We ran r2SCAN meta-GGA on CrV₂Si [#40] and found that its volume is 12.2 Å³/atom.

We ran r²SCAN+rVV10 on Zr2Te3Cl4 [Cm] and found that its volume is 30.5 Å³/atom.

When Pd₃RbS₂ [#12] is calculated with r²SCAN+rVV10, the formation energy is -0.54 eV/atom.

When YbHCl [#129] is calculated with r2SCAN meta-GGA, the formation energy is -1.70 eV/atom.

We ran r2SCAN meta-GGA on NbTiMgB₆ [#187] and found that its bulk modulus is 236 GPa.

We ran r2SCAN meta-GGA on Ta4VSb4 [I4/m] and found that its shear modulus is 44.5 GPa and its Young's modulus is 115 GPa.

We ran a Pourbaix diagram (r²SCAN+D4, with tabulated energies of ions and oxides) on příbramite (copper antimony diselenide) and found that its largest share of its atoms other than O and H that dissolve or leave as gas at pH 7 from −0.7 to 0.7 V is 75 %, its volume of the solids with oxygen that it turns into where it is least stable at pH 7 from −0.7 to 0.7 V, over its own is 0.0 and its largest driving force to decompose in water at pH 7 from −0.7 to 0.7 V is 0.91 eV per atom.

When NdNaTe₂ [#227] is calculated with DFT (PBE) (remark: 4f moments left out), the net magnetic moment is 0.00 μB/atom.

When MoCu₃O₆ [#1] is calculated with r2SCAN meta-GGA, the volume is 11.2 Å³/atom.

When La3Te2I5 [P21/m] is calculated with r2SCAN meta-GGA, the formation energy is -1.79 eV/atom.

We ran HSE06 hybrid DFT on SrLi₄N₂ [#141] and found that its theoretical band gap is 1.83 eV.

We ran r²SCAN+D4 on RhTe₆Cl₃ [#167] and found that its formation energy is -0.48 eV/atom.

We ran r2SCAN meta-GGA on MoRuSr₃O₇ [#107] (remark: the magnetic order is undecided) and found that its net magnetic moment is 0.21 μB/atom.

When Zr3TiNi12 [P-6m2] is calculated with r2SCAN meta-GGA, the theoretical band gap is 0.00 eV.

We ran r²SCAN+rVV10 on Lu₂Rb₂TeS₃ [#160] and found that its bulk modulus is 46 GPa, its shear modulus is 29 GPa and its Young's modulus is 73 GPa.

When Li2LuScO4 [I-4m2] is calculated with DD-r²SCANH with spin-orbit coupling, the theoretical band gap is 7.11 eV.

When Tm5CuSi2 [Cmcm] is calculated with r2SCAN meta-GGA, the density is 8.62 g/cm³, the energy above competing phases is 40 meV/atom and the states at Fermi level is 0.55 per eV per atom.

When BeSm₂SrO₅ [#17] is calculated with HSE06 hybrid DFT (remark: 4f levels left out), the theoretical least direct gap is 5.41 eV.

We ran r2SCAN meta-GGA on Ni₂Rb₄O₇ [#164] and found that its volume is 18.2 Å³/atom.

We ran r2SCAN meta-GGA on Ac₂NiLiO₆ [#225] and found that its volume is 11.7 Å³/atom.

We ran DFT (PBE) on TaAgRb₂S₄ [#70] and found that its density is 3.87 g/cm³, its energy above competing phases is -32 meV/atom and its cohesive energy is 4.13 eV/atom.

We ran r2SCAN meta-GGA on ZnAg₅Pm [#119] and found that its density is 9.34 g/cm³ and its states at Fermi level is 0.344 per eV per atom.

When AlNiMn₂ [#51] is calculated with DFT (PBE), the density is 6.82 g/cm³, the energy above competing phases is 116 meV/atom, the cohesive energy is 4.21 eV/atom and the states at Fermi level is 1.12 per eV per atom.

We ran r²SCAN+rVV10 on ScSr₂O₃Cl [#129] and found that its density is 4.35 g/cm³, its energy above competing phases is -26 meV/atom and its cohesive energy is 5.96 eV/atom.

When CuMn₂ThGe [#107] is calculated with r2SCAN meta-GGA, the largest atomic moment is 3.80 μB, the magnetisation is 0.00 T, the size of the spin polarisation at Fermi level is 0.0 % and the lead of parallel spins over the best other order is -171.7 meV per magnetic atom.

We ran r²SCAN+rVV10 on HgCaSi [#194] and found that its density is 6.46 g/cm³, its energy above competing phases is 40 meV/atom, its cohesive energy is 3.05 eV/atom and its states at Fermi level is 0.15 per eV per atom.

When NaMnF4 [P21/c] is calculated with r²SCAN+U+rVV10 (remark: the magnetic order is undecided), the largest atomic moment is 3.27 μB, the magnetisation is 0.62 T and the lead of parallel spins over the best other order is 0.0 meV per magnetic atom. In experiments on it, the ordered moment is 3.52 μB (for Mn, at a low temperature, by neutron diffraction, on a powder).

We ran r²SCAN+rVV10 on MnO₄Se [#12] and found that its net magnetic moment is 0.00 μB/atom.

When Ga₄LuYb [#59] is calculated with r2SCAN meta-GGA, the volume is 19.5 Å³/atom.

We ran the RPA on formation and cohesion (on PBEsol's orbitals) on tetragonal Pb₂CsBr₅ and found that its formation energy by the RPA is -1.32 eV per atom and its cohesive energy by the RPA is 2.74 eV per atom.

When Ru₄EuCaP₄ [#123] is calculated with r2SCAN meta-GGA, the bulk modulus is 95 GPa.

When Tc₂NCl₅ [#63] is calculated with r2SCAN meta-GGA (remark: the magnetic order is undecided), the largest atomic moment is 0.51 μB, the magnetisation is 0.13 T, the size of the spin polarisation at Fermi level is 100 % and the lead of parallel spins over the best other order is 0.0 meV per magnetic atom.